Calculations on LaGaAlSb3 in P3m1 (on the lattice of InGaAlSb3) with DFT-PBEsol yield an average distance from each atom to its closest neighbor of 2.637 Å and an average of the 4 shortest interatomic distances from the La site of 2.968 Å.
Calculations on Cu3TaAs2I2 in No. 35 (ε_biax = +1.5% in the (010) plane) with DFT-PBEsol yield a lattice parameter a of 8.192 Å, a lattice constant b of 8.068 Å, a unit-cell parameter c of 5.886 Å, a density ρ of 6.618 g/cm³, an average distance from each atom to its closest neighbor of 2.461 Å and a minimum distance from Cu to its nearest neighbors of 2.389 Å.
With PET-MAD-S 1.6 (machine-learned potential), we obtain for Al2O3 in No. 166 a volume per atom of 24.0 A^3/atom. In experiments on Al2O3 (R-3c), the volume is 8.47 Å³/atom (diffraction).
Calculations on In2GaAlN4 in No. 156 (uniaxially strained by -1.2% along [0001]) with PBE0@PBE yield a computed energy gap of 2.19 eV.
Calculations on WMoO6 in No. 74 (at a pressure of 3 GPa) with DFT (r2SCAN) yield a volume per atom of 13.8 A^3/atom.
Calculations on Mn2P2O7 in P21/c (+1.6% biaxial strain in the (001) plane) with hybrid DFT (HSE06) (remark: not the ground state) yield a largest single-site spin moment (m_max) of 4.608 Bohr magnetons.
With DFT-PBE, we obtain for Al3BAs4 in No. 215 a lowest optical phonon frequency at Γ (imaginary shown as negative) of 104.4 1/cm.
Calculations on MgSnN2 in No. 156 (in the MgGeN2 lattice) with DFT-PBE yield a Hill-averaged shear modulus GH of 48.24 GPa, a VRH Young's modulus of 134.9 GPa, an elastic stiffness coefficient c11 of 316.4 GPa, an elastic stiffness coefficient c12 of 195.9 GPa and an elastic stiffness coefficient c13 of 161.0 GPa.
Calculations on CdHgS2 in No. 8 with DFT (r2SCAN) yield a lattice parameter a of 15.43 Å, a lattice constant b of 4.188 Å, a unit-cell parameter c of 7.232 Å, a density ρ of 6.063 g/cm³, an average distance from each atom to its closest neighbor of 2.553 Å and a β angle of the conventional unit cell of 117.8 °.
With PBE+D3, we obtain for La3HgN in No. 221 (at a pressure of 1 GPa) (remark: without LO-TO splitting) a maximum zone-center phonon frequency (no LO-TO splitting) of 320 1/cm.
With MACE-MPA-0 (machine-learned potential), we obtain for CuVS2 in P-3m1 (remark: not the ground state) an elastic stiffness coefficient c44 of 22.88 GPa, a Poisson's ratio (Hill) of 0.346, a longitudinal sound velocity vl (polycrystalline) of 4.655 km s⁻¹, a shear sound speed (polycrystalline) of 2.256 km s⁻¹ and a Debye temperature from elastic constants of 309.7 K.
Calculations on Cd2SiGeAs4 in No. 82 with DFT (r2SCAN) yield a volume per atom of 24.6 A^3/atom.
With MACE-MPA-0 (machine-learned potential), we obtain for BaMoP2O8 in No. 12 (uniaxially strained by -2% along [001]) an energy relative to the unstrained structure of 1.344 meV per atom and a uniaxial tensile stress (negative in compression) of -1.410 GPa.
Calculations on B12GeC2 in No. 8 (uniaxially strained by -1.2% along [001]) with HSE06@PBE yield a computed energy gap of 3.51 eV.
Calculations on Rb3MgMn2F9 in No. 194 with PBE+U yield a lattice parameter a of 6.067 Å and a unit-cell parameter c of 14.91 Å.
Calculations on MnP-type PtGe in No. 62 (ε_biax = +2.25% in the (001) plane) with DFT-PBEsol yield an average DOS within approximately ±0.2 eV of the Fermi level of 0.245 states/eV per atom.